When Ta2NbW2C5 (C2/m) (+1.5% uniaxial strain along [001]) is calculated with PBEsol, the density of electronic states g(E) within roughly 0.2 eV on either side of the Fermi level is 0.396 states/eV per atom, the total energy per atom referenced to zero strain is 2.927 meV per atom and the σ_uniaxial (tensile > 0) is 6.198 GPa.
When hexagonal In2VCS (P-6m2) is calculated with LDA (remark: doubtful), the cell volume per atom is 18.0 A^3/atom.
When Hg2ZnTe3 (C2) is calculated with HSE06, the calculated band gap is 1.26 eV.
We ran PBE+D3(BJ) on trigonal Al2SeS (P-3m1) (remark: doubtful) and found that its cell volume per atom is 22.9 A^3/atom.
We ran PBEsol on 4H-SiC (P63mc) (-2% uniaxial strain along [0001]) and found that its total energy per atom referenced to zero strain is 7.191 meV per atom and its σ_uniaxial (tensile > 0) is -11.05 GPa.
When orthorhombic Hf2ZrCrN4 (Pmm2) is calculated with PBE, the ρ is 10.26 g/cc, the average nearest-neighbor distance is 2.210 angstrom, the lattice parameter along the a axis is 3.172 angstrom, the lattice parameter b is 4.510 angstrom, the c is 6.295 angstrom and the avg. NN distance at the Cr site (6 neighbors) is 2.219 angstrom.
We ran r²SCAN on monoclinic NiCu4 (C2/m) and found that its density of electronic states g(E) within roughly 0.2 eV on either side of the Fermi level is 0.411 states/eV per atom.
When monoclinic CdZnSeTe (Pm) (-2% biaxial strain parallel to (001)) is calculated with PET-MAD-S 1.6+D3(BJ) (machine-learned potential), the total energy per atom referenced to zero strain is 5.385 meV per atom and the direction-averaged in-plane stress σip (positive for tension) is -1.548 GPa.
We ran r²SCAN on a sheet of AgF2 (argentic fluoride) and found that its density of electronic states g(E) within roughly 0.4 eV on either side of the Fermi level is 0.637 states/eV per atom.
When ZrHfO4 (P4/mmm) (on the lattice of ZrTiO4) is calculated with r²SCAN, the calculated Eg (direct) is 4.100 eV.
We ran PBE on rhombohedral TlAlNP (R3m) (under 3 GPa pressure) (remark: doubtful) and found that its average Fermi velocity is 7.808 10⁵ m/s.
We ran MACE-MPA-0+D3(BJ) (machine-learned potential) on H2Sb2TiO6 (P-3m1) and found that its cell volume per atom is 15.4 A^3/atom.
When tetragonal Mn2CoNi (P4/mmm) (applied [100]–[001] shear of +3.6%) is calculated with PBEsol, the total magnetic moment per atom is 2.16 μB/atom.
We ran PBEsol on Al2Se3 (R-3c) and found that its ρ is 4.740 g/cc, its average nearest-neighbor distance is 2.517 angstrom, its lattice parameter along the a axis is 6.393 angstrom, its c is 17.27 angstrom and its avg. NN distance at the Se site (4 neighbors) is 2.554 angstrom. When Al2Se3 (defect wurtzite, P63mc) is measured, the density is 3.91 g/cm³.
When orthorhombic CdSn2MgO4 (Imm2) is calculated with MACE-MPA-0 (machine-learned potential), the heat of formation is -1.53 eV/atom.
We ran LDA on tetragonal LaCuOSe (lanthanum copper oxyselenide) (P4/nmm) (uniaxial strain ε = -1% along [100]) and found that its calculated band gap is 1.59 eV. In experiments on unstrained LaCuOSe (P4/nmm), the band gap is 2.8 eV (powder, diffuse reflectance absorption edge).